DFT results

| compound | symmetry | system | method | remark | result | expt. |
|---|---|---|---|---|---|---|
| Cu4NbRu | F-43m | - | PET-OMat-S (machine-learned potential) | without LO-TO splitting | highest Γ-point phonon frequency 379 cm^-1 | - |
| scheelite gadolinium tantalate | - | - | DFT-PBEsol | - | lattice parameter a 5.223 Å; c 11.00 Å; density 8.903 g/cm^3; nearest-neighbor distance averaged over all atoms 1.959 Å | - |
| Al2NbO8Ta | P2 | - | MACE-MPA-0+D3(BJ) (machine-learned potential) | - | Hill shear modulus 88.99 GPa; Hill-averaged Young's modulus 231.9 GPa; Poisson's ratio from the Hill-averaged bulk and shear moduli 0.303; aggregate compressional wave velocity V_P 7.143 km/s; S-wave velocity of the polycrystalline material 3.797 km/s; Debye temperature (elastic) 582.1 K | - |
| C16H10ZnN4O2 | P-1 | - | rVV10 | without LO-TO splitting | highest Γ-point phonon frequency 3123 cm^-1 | - |
| CoMo2Ni | P4/mmm | - | DFT (r2SCAN) | doubtful | bulk modulus B_0 266 GPa | - |
| As4In7PSb2 | R3m | - | DFT-PBEsol | - | E_f -0.1 eV/atom | - |
| B4Mo3V | Cmc21 | Cmc21-type order, 50% pairs of dissimilar atoms | DFT (r2SCAN) | - | atomic volume 10 Å3/atom | - |
| lanthanum hexaboride | Pm-3m | - | DFT (r2SCAN) | - | atomic volume 10 Å3/atom | volume 10.26 Å³/atom (diffraction) |
| tetragonal silver gallium sulfide | - | under biaxial strain of +1.6% in the (110) plane | DFT-PBEsol | - | hole conductivity effective mass (directional harmonic mean) 0.361 m0; ⟨σ_∥⟩ (tension positive) 1.798 GPa | - |
| AuHf2Ni2 | P4/mbm | under biaxial strain of -2% in the (100) plane | DFT (r2SCAN) | doubtful | elastic strain energy 11.72 meV per atom | - |
| AgCu4Dy | F-43m | - | hybrid DFT (HSE06) | doubtful: the cells may be in different spin or electronic states, so their differences needn't come from the stated change | N(E) within ~0.2 eV of E_F 0.635 states/eV per atom; DOS spin polarization near E_F -23.48 %; largest local spin magnetic moment μ_spin 4.569 Bohr magnetons | - |
| Al5CuRh4 | P4/mmm | under biaxial strain of -1.2% in the (001) plane | BLYP | doubtful | N(E) within ~0.2 eV of E_F 0.264 states/eV per atom | - |
| Ni5S | C2/m | - | DFT (r2SCAN) | without LO-TO splitting | highest Γ-point phonon frequency 393 cm^-1 | - |
| IrO6RhSr | P-31m | - | hybrid DFT (HSE06) | doubtful: a missing or small moment may come from starting with too little spin, or none | largest local spin magnetic moment μ_spin 0.487 Bohr magnetons | - |
| Li2Na2PRb2Sb | Pm | - | B1WC | - | absorption edge at α = 10 μm⁻¹ 2.383 eV; optical reflectance for 589 nm light 26.01 %; n(589 nm) 3.059; k (589 nm) 0.250; n(193 nm) 0.910; k (193 nm) 1.187 | - |
| Ni5CoCu4Bi2 | Cm | - | MACE-MPA-0 (machine-learned potential) | without LO-TO splitting | highest Γ-point phonon frequency 239 cm^-1 | - |
| Pt2ScZn | P4/mmm | - | DFT-PBEsol | - | elastic modulus C33 336.4 GPa; elastic modulus C44 64.51 GPa; Poisson's ratio from the Hill-averaged bulk and shear moduli 0.364 | - |
| O6RaSb2 | P-31m | under biaxial strain of +3% in the (0001) plane | SCAN0 | - | theoretical lowest direct bandgap 4.977 eV | - |
| La3O7V2 | I4/mmm | - | hybrid DFT (HSE06) | not the ground state | theoretical band gap E_g 0.0 eV | - |
| IrNdSb | I41md | - | hybrid DFT (HSE06) | - | N(E) within ~0.2 eV of E_F 0.236 states/eV per atom; DOS spin polarization near E_F -0.59 %; largest local spin magnetic moment μ_spin 2.875 Bohr magnetons | - |
| NbRu5CoAl5 | I-4m2 | - | OFR2 | - | N(E) within ~0.4 eV of E_F 0.579 states/eV per atom | - |
| TiMnIrPt | Pmmm | on the lattice of TiMnCoPt | hybrid DFT (HSE06) | - | magnetic moment per atom 0.9 μB/atom | - |
| Se3Sn2Te3Zn4 | C2/m | - | hybrid DFT (HSE06) | - | theoretical lowest direct bandgap 0.776 eV | - |
| strontium stannate | Imma | under biaxial strain of +1% in the (100) plane | hybrid DFT (HSE06) | - | atomic volume 13 Å3/atom | unstrained SrSnO3 (Pnma): volume 13.07 Å³/atom (diffraction) |
| AgMn2Ta3 | P4/mmm | - | DFT (r2SCAN) | - | atomic volume 15 Å3/atom | - |
| Cu2SnTe3 | Cc | -3% uniaxial strain along [001], other dimensions held | DFT-PBEsol | - | N(E) within ~0.4 eV of E_F 0.243 states/eV per atom; elastic strain energy 7.198 meV per atom; longitudinal stress in uniaxial tension (+) or compression (−) -2.704 GPa | - |
| Ir2Pd3RuSi3 | Imm2 | - | TM | doubtful: it includes the strain energy of another functional's geometry | E_f -0.5 eV/atom | - |
| Mg2AlBiO6 | R3 | +1.6% biaxial strain in the (0001) plane | DFT (r2SCAN) | - | electron effective mass m* 0.42 m0 | - |
| Sc2PdSb3 | P-4m2 | -0.75% biaxial strain in the (001) plane | SevenNet-l3i5 (machine-learned potential) | doubtful: it relaxed to a cell whose proportions differ from the given one's by over 8% | elastic strain energy 1.156 meV per atom; ⟨σ_∥⟩ (tension positive) -1.099 GPa | - |
| α-NbO2 | I41/a | at 6 GPa | DFT-PBEsol | - | frequency of the lowest Γ-point optical mode (negative values denote imaginary frequencies) 64.02 cm^-1 | - |
| ordered GaTe0.5Se0.5 | P63mc | under biaxial strain of +0.8% in the (0001) plane | TASK | - | theoretical band gap E_g 1.5 eV | GaTe0.5Se0.5 (alloy, monoclinic, C2/m): band gap 1.8 eV (nanostructure, photoluminescence) |
| In4NPSb2 | R3m | under biaxial strain of -3% in the (0001) plane | MACE-MPA-0 (machine-learned potential) | - | elastic strain energy 12.32 meV per atom; ⟨σ_∥⟩ (tension positive) -2.278 GPa | - |